DFT results

[PBE] Sr2ZrHfO6 in Pmm2: calculated smallest direct gap = 3.886 eV
[PBE+D3(BJ)] AuAlS3 in Cc (remark: doubtful: the gap is so narrow that the bands may be crossed or inverted): calculated smallest direct gap = 0.459 eV
[PBE+D3(BJ)] ZnCdSeTe in Pmm2, -1% axial strain in the [010] direction: calculated smallest direct gap = 0.682 eV
[PBE] GeTiO3 in Amm2: calculated smallest direct gap = 2.357 eV
[HSE06+D3(BJ)-ATM] Ba2ScTaO6 in P4/mmm, under biaxial strain of -3.6% in the (001) plane, other dimensions fixed: calculated smallest direct gap = 2.554 eV [observed: unstrained Ba2ScTaO6 (Fm-3m): band gap = 4.66 eV (powder, diffuse reflectance)]
[r²SCAN] GeO2 in P6422, in the unit cell of TiO2: calculated smallest direct gap = 2.077 eV [observed: unstrained GeO2 (rutile, P42/mnm): band gap = 4.68 eV (10 K, optical absorption)]
[r²SCAN0] Rb2Mg8YLuSb8 in C2/m, ε_biax = +2% in the (001) plane: calculated smallest direct gap = 1.800 eV
[PBEsol0] Rb4SnS4 in P-43m, in the unit cell of Cs4SnS4: calculated smallest direct gap = 3.439 eV